NiTa2O6 (P-1) by PET-OMat-S (machine-learned potential) -> G_VRH 46.05 GPa, modulus of elasticity (Hill average) 116.4 GPa, ν (Hill average) 0.264, longitudinal sound velocity vl (polycrystalline) 4.413 km s⁻¹, transverse wave speed cT in a polycrystalline solid 2.498 km s⁻¹, Debye temperature from elastic constants 352.5 K
IrMnTi₂ (P4/mmm, No. 123) by r²SCAN (remark: doubtful: it includes the strain energy of another functional's geometry) -> E_form -0.68 eV/atom
Ge₃SSeTe (Imm2, No. 44) by PET-OMat-S (machine-learned potential) -> E_form -0.15 eV/atom
Ni₃Pd₂PtFe₂ (Pmm2, No. 25) by r²SCAN -> electronic DOS in a window of about ±0.2 eV centered on the Fermi energy 0.637 states/eV per atom, spin polarization near the Fermi level -46.74 %, largest atomic spin magnetic moment 3.405 μ_B
rock-salt TiN (Fm-3m), +0.75% biaxial strain in the (110) plane by PET-OMat-S (machine-learned potential) -> lowest zone-center optical phonon frequency (negative if imaginary) 468.6 1/cm
ordered In₀.₂₅Al₀.₇₅Sb (P-4m2, No. 115) by PET-MAD-S 1.6 (machine-learned potential) -> elastic constant C44 32.29 GPa
WNi₂CoO₆ (R3, No. 146), 6 GPa by PBEsol+U -> largest atomic spin magnetic moment 2.633 μ_B
CuLuNI (P3m1, No. 156) by PET-OMat-S (machine-learned potential) -> lowest zone-center optical phonon frequency (negative if imaginary) 37.93 1/cm
cubic perovskite potassium niobate, (110)-plane biaxial strain: -1.5% by GGA-PBE -> lowest zone-center optical phonon frequency (negative if imaginary) -225.1 1/cm
wurtzite GaP (P63mc) by TASK (remark: doubtful) -> effective mass of electrons 0.32 m_e [experiment: GaP (zincblende, F-43m): electron mass = 0.35 m_e]
V₃WO₈ (Cmmm, No. 65) by GGA-PBE -> E_form -2.28 eV/atom
CoTiLa₂O₆ (Fm-3m, No. 225) by WC -> net spin moment 0.10 μB/atom
CuCdF₃ (P2/m, No. 10) by GGA-PBE -> effective mass of electrons 0.83 m_e
MoCr₃As₄ (P2/m, No. 10) by GGA-PBEsol -> E_form -0.12 eV/atom
CuIrF₈ (Imm2, No. 44), -2.25% [100] uniaxial strain, lateral dimensions fixed by GGA-PBE -> net spin moment 0.20 μB/atom
matlockite-type PbFBr by GGA-PBEsol -> mean atomic volume 21.6 Å^3/atom [experiment: volume = 22.10 Å³/atom (diffraction)]
Pb₂OF₅ (C2/m, No. 12) by LDA -> E_form -1.99 eV/atom
BP₂N (Pmm2, No. 25) by PBE+D3 -> electronic DOS in a window of about ±0.2 eV centered on the Fermi energy 0.202 states/eV per atom, mean magnitude of the group velocity on the Fermi surface 6.259 10⁵ m/s
WMo2S6 (Cm) by PET-MAD-S 1.6+D3(BJ) (machine-learned potential) -> mean atomic volume 17.8 Å^3/atom
ZnHgSSe (Pmm2, No. 25) by GGA-PBE -> mean atomic volume 25.1 Å^3/atom
NbTa₂P₃ (Pmc2₁, No. 26) by MACE-MPA-0 (machine-learned potential) -> bulk modulus K 146 GPa
cubic perovskite cesium magnesium fluoride by r2SCAN+D3(BJ)-ATM -> static relative permittivity 6.9
Na3LiS4 (P-6m2) by GGA-PBE -> mean atomic volume 21.4 Å^3/atom
NiBeO₂ (P3m1, No. 156) by GGA-PBE (remark: doubtful) -> spin polarization near the Fermi level -94.06 %
NiPtCo₂Si₄ (Pm, No. 6) by GGA-PBEsol -> shortest Pt nearest-neighbour distance 2.378 Å, longest Pt bond length in the first coordination shell 2.808 Å
Ru2Pd2Si3Ge (Pm) by GGA-PBE -> average distance from the Ru site to its 10 nearest neighbors 2.692 Å
gray As (R-3m), -2.4% uniaxial strain along [1-100] by PBE+D4 -> lowest zone-center optical phonon frequency (negative if imaginary) 158.2 1/cm
Co₂RhRu (P3m1, No. 156) by PW91 -> net spin moment 0.75 μB/atom
ZnCd₂Se₃ (P3m1, No. 156) by GW (G₀W₀@PBE) -> theoretical direct band gap 1.369 eV [experiment: ZnCd2Se3 (alloy, P63mc): band gap = 1.99 eV (295 K, photoluminescence)]
CaPbF4 (R-3m), -2% biaxial strain in the (0001) plane by GGA-PBE -> theoretical VBM–CBM gap 4.54 eV
GaFeMnAs (P2₁, No. 4) by GGA-PBEsol -> electronic DOS in a window of about ±0.2 eV centered on the Fermi energy 0.664 states/eV per atom, spin polarization near the Fermi level -55.73 %, largest atomic spin magnetic moment 1.946 μ_B
InB₂N₃ (Fmm2, No. 42) by HSE06@PBE -> theoretical direct band gap 4.228 eV